DFT results

Formula & Space group & System & Theory & Remark & Result & experiment \\
\hline
KZnCoH6 & P312 & at 5 GPa & HSE06 & - & calculated E$_{gap}$ 2.84 eV & - \\
Mn5W4 & P-3m1 & - & r2SCAN & - & density of states within about 0.2 eV of the Fermi energy 0.873 states/eV per atom; spin polarisation in the vicinity of the Fermi level 48.56 %; max. atomic spin moment m$_{s}$ 2.133 μ_B & - \\
L12 FePt$_{3}$ & - & - & PBEsol & not the ground state & volume per atom 14.4 Å^3/atom & volume = 14.42 Å³/atom (diffraction) \\
Zn$_{6}$S$_{2}$SeTe$_{3}$ & No. 156 & - & OFR2 & doubtful: it includes the strain energy of another functional's geometry & formation energy per atom -0.61 eV/atom & - \\
GdNiIn$_{2}$ & No. 63 & - & PBEsol & - & formation energy per atom -0.50 eV/atom & - \\
Bi$_{6}$O$_{8}$S & No. 148 & - & evGW0@r2SCAN & - & calculated E$_{gap}$ 2.85 eV & - \\
SiCl$_{2}$F$_{3}$I & No. 64 & - & LDA & - & CBM effective mass 1.76 m_0 & - \\
HfZr3SiC2 & Cmcm & - & HSE06 & - & calculated E$_{gap}$ 0.00 eV & - \\
Mn3Pt2Fe3 & R-3m & - & MACE-MPA-0 (machine-learned potential) & not the ground state & G$_{H}$ 33.94 GPa; aggregate Young's modulus Y (VRH) 95.36 GPa; C$_{11}$ 273.4 GPa; C$_{12}$ 130.1 GPa; C$_{13}$ 91.96 GPa; C$_{33}$ 329.0 GPa & - \\
LuGa$_{2}$Al$_{4}$P$_{7}$ & No. 44 & P = 2 GPa & r2SCAN & - & m$_{h}$* (harmonic average over directions) 0.521 m_0 & - \\
C4Cl4S3 & P-1 & - & r2SCAN+D3(BJ) & - & volume per atom 20.7 Å^3/atom & volume = 21.18 Å³/atom (180 K, diffraction) \\
LiNbO3-type zinc metatitanate & No. 161 & [0001], [1-100] shear strain component = +2.25% & PBEsol+DMFT & - & maximum dynamically screened moment of a d shell in the paramagnetic state 0.000 μ_B; maximum instantaneous local moment of a d shell 1.169 μ_B & - \\